DFT results

With revM11, we obtain for Ta₄Ir₅Sb₅ (space group No. 82) a computed bandgap of 6.1 eV. Experiment gives unstrained SnO2 (tetragonal, P42/mnm) a band gap of 3.6 eV. With r²SCAN, we obtain for pyrite-type SnO2 (space group Pa-3) (+2.25% shear strain between [110] and [001]) a computed lowest direct band-gap energy E_dir of 1.590 eV. With GGA-PBEsol, we obtain for W₅Sn (space group No. 65) a mean atomic volume of 16 A^3/atom. Calculations on Fe₇Au₉ (space group No. 139) with GGA-PBEsol (remark: not the ground state) yield a DOS within ~0.4 eV of E_F of 0.904 states/eV per atom, a spin polarization near the Fermi level of -4.91 % and a largest local spin magnetic moment μ_spin of 3.118 μB. With r²SCAN, we obtain for Mg₃HfRh₈ (space group No. 156) a DOS within ~0.4 eV of E_F of 0.660 states/eV per atom. Calculations on Fe₅Co₃NiPd (space group No. 8) with GGA-PBEsol yield a magnetization M of 2.0 μB/atom. Calculations on SrAuO2 (space group R-3m) with GGA-PBEsol yield a mean atomic volume of 19 A^3/atom. Calculations on ordered FeGa₀.₂Al₀.₈ (space group No. 123) with SevenNet-l3i5 (machine-learned potential) yield a VRH shear modulus G of 87.17 GPa, an aggregate Young's modulus Y (VRH) of 225.3 GPa, a C11 of 253.1 GPa, a C12 of 147.7 GPa, a C13 of 149.6 GPa and a C33 of 229.5 GPa. With r²SCAN, we obtain for Cu₂SnBi (space group No. 156) a computed bandgap of 0.0 eV. With GGA-PBEsol, we obtain for NiAu₃InBi (space group No. 156) (remark: doubtful: it relaxed to a cell whose proportions differ from the given one's by over 8%) a formation enthalpy of 0.0 eV/atom. Calculations on TaMoIr₂Co₄ (space group No. 65) (+1.5% axial strain in the [001] direction) with PET-OMat-S (machine-learned potential) yield a mean atomic volume of 13 A^3/atom. With r²SCAN, we obtain for MgHf₂Ni₉ (space group No. 123) a magnetization M of 0.1 μB/atom. Calculations on TaNi₂Mo₈ (space group No. 12) with SevenNet-l3i5 (machine-learned potential) yield an incompressibility of 228 GPa. Calculations on Ba₃ZrTi₂O₉ (space group No. 38) (12 GPa) with r²SCAN yield a computed lowest direct band-gap energy E_dir of 2.712 eV. With PET-OMAD-S (machine-learned potential), we obtain for MgCdZn₂S₄ (space group No. 160) a formation enthalpy of -0.9 eV/atom. Calculations on Cd₂Sn₃O₈ (space group No. 12) with r²SCAN (remark: doubtful) yield a hole effective mass m_h* harmonically averaged over directions of 2.956 m₀. With GGA-PBEsol, we obtain for Mg₆Pd₄ZnCdSi₄ (space group No. 8) a formation enthalpy of -0.4 eV/atom. Experimentally, C4OS5 (Pc) at ambient pressure has a volume of 18.66 Å³/atom (294 K, diffraction). With rVV10, we obtain for C₄OS₅ (space group No. 7) (4 GPa) a mean atomic volume of 15 A^3/atom. With HSE, we obtain for α-WB (space group No. 141) (10 GPa) a DOS within ~0.2 eV of E_F of 0.222 states/eV per atom. Calculations on SrLaPt₂P₂ (space group No. 164) with PET-OMat-S (machine-learned potential) yield a VRH shear modulus G of 35.50 GPa, an aggregate Young's modulus Y (VRH) of 94.41 GPa, a C11 of 171.0 GPa, a C12 of 101.1 GPa, a C13 of 53.03 GPa and a C33 of 114.1 GPa. Calculations on double perovskite Sr₂AlTaO₆ (space group No. 225) (-1% axial strain in the [110] direction) with WC yield a computed lowest direct band-gap energy E_dir of 3.567 eV. Calculations on rhombohedral DyOF with DFT-LDA yield a magnetization M of 1.7 μB/atom. With MS1, we obtain for FeS (space group P-6m2) (at 3 GPa) (remark: not the ground state) a magnetization M of 1.9 μB/atom. Calculations on antifluorite Rb₂O with HSE yield a computed bandgap of 2.6 eV. Measurements on Ag2Se (P212121) find a hole mass of 0.54 m_e. Calculations on Ag₂Se (space group No. 224) with TM yield a hole effective mass m_h* harmonically averaged over directions of 0.720 m₀. With v2-sregTM, we obtain for FeNi6Ge (space group P4/mmm) (+1.6% uniaxial strain along [001]) a DOS within ~0.2 eV of E_F of 0.656 states/eV per atom, a spin polarization near the Fermi level of -51.61 % and a largest local spin magnetic moment μ_spin of 2.992 μB. With GGA-PBEsol, we obtain for Ba₅Hf₄O₁₃ (space group No. 139) (+1% axial strain in the [001] direction) a mean atomic volume of 15 A^3/atom. Calculations on SrNi₂P₂ (space group No. 139) (biaxial ε_∥ = -1.2%, (110) plane) with rMS-RPBEl yield a mean atomic volume of 17 A^3/atom. With PBEsol+U, we obtain for Mg₄MnSe₄Te (space group No. 82) a magnetization M of 0.5 μB/atom. Calculations on Hf5Pt3 (space group P4/mmm) with GGA-PBEsol yield a mean atomic volume of 19 A^3/atom. Calculations on Ta₂Se₅ (space group No. 65) with GGA-PBEsol yield a mean atomic volume of 28 A^3/atom. Calculations on Hf2Pt3Ru3 (space group Pmmm) with MACE-MPA-0 (machine-learned potential) (remark: without LO-TO splitting) yield a highest-frequency Γ mode without LO–TO splitting of 174 cm^-1.